DFT results

* GePdRu in P4/nmm: PBEsol (remark: doubtful) total magnetic moment per atom 0.10 Bohr magnetons per atom
* antiperovskite Fe₃NRh, -1% biaxial strain in the (001) plane: LDA (VWN) total magnetic moment per atom 1.59 Bohr magnetons per atom; vs experiment: unstrained Fe3NRh (Pm-3m): net moment = 1.66 μB/atom (from the saturation magnetisation)
* CsCl-type AlFe: PBEsol total magnetic moment per atom 0.34 Bohr magnetons per atom
* Hf₂MoSi₂Ti in P2₁/m, +2.4% biaxial strain in the (010) plane: WC total magnetic moment per atom 0.00 Bohr magnetons per atom
* Ni₃O₁₄P₂V₂ in P1̄: r2SCAN total magnetic moment per atom 0.19 Bohr magnetons per atom
* CFeO₂Sr in P4/mmm, spins alternating (001) planes: MS2 total magnetic moment per atom 0.00 Bohr magnetons per atom
* CoCu₃ in Pmmm, +2% biaxial strain in the (001) plane: PBEsol total magnetic moment per atom 0.38 Bohr magnetons per atom
* MnTe in P6₃/mmc, +1% biaxial strain in the (11-20) plane: WC total magnetic moment per atom 0.00 Bohr magnetons per atom
* ReS₄W in P6̄m2: LDA total magnetic moment per atom 0.00 Bohr magnetons per atom
* Fe2W in P63/mmc: PBEsol (remark: doubtful) total magnetic moment per atom 0.40 Bohr magnetons per atom
* AlEuP₂Zn in Cm: PBEsol total magnetic moment per atom 1.39 Bohr magnetons per atom
* B₂Mn in P6/mmm: r2SCAN (remark: not the ground state) total magnetic moment per atom 0.96 Bohr magnetons per atom; vs experiment: saturation moment per atom = 0.0833 μB (AlB2 type, bulk magnetic measurements)
* Co2NiIn in I4/mmm: LDA total magnetic moment per atom 0.75 Bohr magnetons per atom
* CHf₃N₃V in Amm2, +4.5% shear strain between [010] and [001]: LDA total magnetic moment per atom 0.02 Bohr magnetons per atom
* Hf₂O₈TiV in Cmm2: PBE total magnetic moment per atom 0.08 Bohr magnetons per atom
* O₂₄Sn₁₁V in Pmm2: HSE06 total magnetic moment per atom 0.02 Bohr magnetons per atom
* double perovskite CrFeLa₂O₆ in R3̄, +3% uniaxial strain along [1-100]: PBEsol total magnetic moment per atom 0.20 Bohr magnetons per atom
* ilmenite CoMnO₃, -0.8% biaxial strain in the (0001) plane: PBEsol (remark: not the ground state) total magnetic moment per atom 1.17 Bohr magnetons per atom; vs experiment: unstrained CoMnO3 (ilmenite, R-3): saturation moment per atom = 0.144 μB (extrapolated to 0 K and infinite field)
* CuNi in P3̄m1, on the lattice of NiPt: PBEsol total magnetic moment per atom 0.26 Bohr magnetons per atom
* Mn₂PbSeTe₂ in Imm2, on the lattice of PbMg2SeTe2: LDA total magnetic moment per atom 1.67 Bohr magnetons per atom
* Co₂NiSi₂V in Pmc2₁, +2.4% biaxial strain in the (001) plane: PBEsol total magnetic moment per atom 0.31 Bohr magnetons per atom
* CrN₂Zr in P3̄m1, on the lattice of ZrMoN2: HSE06 total magnetic moment per atom 0.66 Bohr magnetons per atom
* FeO₈Sr₄W in Cmmm: r2SCAN total magnetic moment per atom 0.00 Bohr magnetons per atom
* Co₆MoW in P6̄m2, -1% uniaxial strain along [11-20]: vdW-DF2 total magnetic moment per atom 0.23 Bohr magnetons per atom
* half-Heusler IrMnSb, +1.2% uniaxial strain along [001]: revPBE total magnetic moment per atom 1.03 Bohr magnetons per atom; vs experiment: unstrained IrMnSb (C1_b half-Heusler, F-43m): saturation moment per atom = 1.27 μB
* CoMnNi₆ in P4/mmm, +1.6% biaxial strain in the (001) plane, other dimensions held: LDA total magnetic moment per atom 1.08 Bohr magnetons per atom
* CoCuPd in P3̄m1, +0.75% biaxial strain in the (0001) plane: PBE total magnetic moment per atom 0.63 Bohr magnetons per atom
* AuCo₂FeNi₄ in Pmm2: r2SCAN total magnetic moment per atom 1.15 Bohr magnetons per atom
* Sr2HfMnO6 in P4/mmm, +1.5% uniaxial strain along [100]: PBEsol (remark: not the ground state) total magnetic moment per atom 0.30 Bohr magnetons per atom
* CoFeNi in P3m1, +3% uniaxial strain along [0001]: r2SCAN total magnetic moment per atom 1.75 Bohr magnetons per atom; vs experiment: unstrained Fe0.3333Co0.3333Ni0.3333 (alloy, Fm-3m): saturation moment per atom = 1.7 μB (5 K, SQUID magnetometry)
* BaCu₂GeO₄ in P3̄m1: PBEsol total magnetic moment per atom 0.07 Bohr magnetons per atom
* LiMn₂Se₄ in Fd3̄m: LDA total magnetic moment per atom 0.89 Bohr magnetons per atom